ordered Ta₀.₅Nb₀.₅ (No. 65), keeping the TaMo lattice by r2SCAN meta-GGA => bulk modulus B 248 GPa
CoCuTi₂ (No. 123) by SevenNet-0 (machine-learned potential) => mean atomic volume 14 Å^3/atom
rutile GeO₂ (No. 136) by r2SCAN+D3(BJ)-ATM => G_Hill 149.9 GPa, Young's modulus (Voigt–Reuss–Hill average) 376.5 GPa, C11 333.4 GPa, C12 192.7 GPa, C13 181.5 GPa [experiment: shear modulus 150.8 GPa (rutile structure, 298 K, isotropic average), Young's modulus 378 GPa (tetragonal), C11 337.2 GPa (single crystal, ultrasonics), C12 188.2 GPa (rutile structure, 298 K), C13 187.4 GPa (rutile structure, 298 K)]
Cl₈Ge₃ (No. 14), uniaxial strain ε = +0.8% along [010] by HSE06@PBE => calculated band gap Eg 2.4 eV
CGe₂Si₉ (No. 156) by DFT (PBEsol) => mean atomic volume 19 Å^3/atom
HfSnO4 (R-3m) by MACE-MPA-0 (machine-learned potential) => mean atomic volume 11 Å^3/atom
La₂O₆RuSc (No. 225) by SevenNet-l3i5 (machine-learned potential) => lowest zone-centre optic mode frequency (negative when imaginary) -239.3 cm⁻¹
NbSSe, ultrathin sheet, biaxial strain ε∥ = +3% by AM05 => work function φ 5.8 eV
Al₆Co₂Ni (No. 123), pressurized to 4 GPa by DFT (PBE) => mean atomic volume 15 Å^3/atom
calcite-type BGaO₃, uniaxial strain ε = -0.5% along [11̄00] by DFT (PBEsol) => average transverse strain 0.150 %
BiKO₆Zr₂ (No. 123) by MACE-MPA-0+D3(BJ) (machine-learned potential) => formation enthalpy -2.7 eV per atom
Ti2SiGe (P2/m), +3% biaxial strain in the (001) plane, other dimensions held by PET-OMAD-S (machine-learned potential) => lowest zone-centre optic mode frequency (negative when imaginary) 108.1 cm⁻¹